{"compound": "Ag2CuF4", "space_group": "Cmce", "system": "+0.5% biaxial strain in the (001) plane", "method": "PBEsol+DMFT", "computed band gap [eV]": 1.93}
{"compound": "LaAuSn", "space_group": "P63mc", "method": "r²SCAN", "computed band gap [eV]": 0.00}
{"compound": "orthorhombic LaScPtCoZn₄", "space_group": "Amm2, No. 38", "method": "HSE", "computed band gap [eV]": 0.00}
{"compound": "CdHgTe2", "space_group": "P4/mmm", "method": "HSE", "computed band gap [eV]": 0.00}
{"compound": "monoclinic ordered FeI₂.₅Br₀.₅", "space_group": "Cm, No. 8", "method": "HSE", "computed band gap [eV]": 1.38}
{"compound": "tetragonal CaLaZn", "space_group": "I4mm, No. 107", "system": "uniaxial strain ε = +0.8% along [100]", "method": "r²SCAN", "computed band gap [eV]": 0.00}
{"compound": "Cs4PtO4", "space_group": "C2/m", "system": "+1.5% biaxial strain in the (001) plane", "method": "OFR2", "computed band gap [eV]": 0.00}
{"compound": "TlInCdGeS4", "space_group": "I222", "method": "HSE", "computed band gap [eV]": 1.08}
{"compound": "WNi5Al4", "space_group": "P4/mmm", "system": "+3% biaxial strain in the (001) plane, other dimensions held", "method": "r²SCAN", "computed band gap [eV]": 0.00}
{"compound": "trigonal Mg₃Cd₂ZnSe₆", "space_group": "P3m1, No. 156", "system": "fixed Mg₃Cd₂ZnS₆ cell", "method": "M06-SX", "computed band gap [eV]": 2.67}
{"compound": "monoclinic periodobenzene", "space_group": "P2₁/c, No. 14", "method": "LDA", "computed band gap [eV]": 1.02}
{"compound": "tetragonal PdTl₆", "space_group": "P4/mmm, No. 123", "system": "fixed PdIn₆ cell", "method": "HSE", "computed band gap [eV]": 0.00}
{"compound": "BaCrF6", "space_group": "Fm-3m", "system": "spins parallel", "method": "HSE", "remark": "doubtful: the run may have ended in a false, metastable or unconverged electronic or spin state", "computed band gap [eV]": 0.00}
{"compound": "trigonal In₂GaSe₂S", "space_group": "P3m1, No. 156", "method": "r2SCAN0", "computed band gap [eV]": 2.18}
{"compound": "tetragonal BaSr₂GaO₄F", "space_group": "I4/mcm, No. 140", "method": "PBEsol+D3(BJ)", "computed band gap [eV]": 3.88}
{"compound": "niobium trisulphide-I", "system": "(001) biaxial strain, ε = -1.6%", "observed": "unstrained NbS3 (P-1): band gap 1.0 eV (photoconduction edge)", "method": "HSE06+D3", "computed band gap [eV]": 1.11}